{"formula": "Li2CaZrF8", "sg": "I-4", "xc": "HSE06", "magnetic moment per atom [μB per atom]": 0.00}
{"formula": "Ca2FeCdSn2", "sg": "P4/nmm", "xc": "r2SCAN", "crystallographic density Dx [g/cm3]": 5.30, "energy above the convex hull of competing phases [meV atom⁻¹]": 135, "atomisation energy per atom [eV atom⁻¹]": 3.15, "Fermi-level density of states [per eV per atom]": 0.13}
{"formula": "Al2B2P2O11", "sg": "C2", "xc": "r2SCAN", "crystallographic density Dx [g/cm3]": 1.78, "energy above the convex hull of competing phases [meV atom⁻¹]": 46, "atomisation energy per atom [eV atom⁻¹]": 6.11}
{"formula": "LiCaP", "sg": "P6_3/mmc", "xc": "r2SCAN", "compression modulus [GPa]": 54}
{"formula": "GdPb3", "sg": "Pm-3m", "xc": "PBE", "average volume per atom [A^3/atom]": 29.6, "observed": "volume = 28.13 Å³/atom (diffraction)"}
{"formula": "ordered CoI0.5Cl1.5", "sg": "C2", "xc": "r2SCAN+U+rVV10", "calculated minimum direct band gap [eV]": 2.86}
{"formula": "LaAuTe", "sg": "Pnma", "xc": "r2SCAN", "average volume per atom [A^3/atom]": 29.3}
{"formula": "LiMnRuBr6", "sg": "P312", "xc": "r2SCAN+U", "remark": "the magnetic order is undecided", "magnetic moment per atom [μB per atom]": 0.00}
{"formula": "NaRuO3", "sg": "Cmcm", "xc": "r2SCAN", "largest atomic magnetic moment [μ_B]": 1.46, "magnetic polarization J [T]": 0.00, "FM stabilisation energy against the most favourable competing order [meV per magnetic atom]": -39}
{"formula": "Li8Bi2O7", "sg": "Cm", "xc": "PBEsol", "magnetic moment per atom [μB per atom]": 0.00}
{"formula": "Ba2YbWO6", "sg": "Fm-3m", "xc": "r2SCAN", "ΔEf [eV atom⁻¹]": -3.09}
{"formula": "LiZnPS4", "sg": "P-42c", "case": "start: r²SCAN", "xc": "G0W0 from r2SCAN", "minimum over k of Ec(k) − Ev(k) in r2SCAN-based G0W0 [eV]": 4.77, "r2SCAN-based G0W0 direct–fundamental gap difference [eV]": 0.31}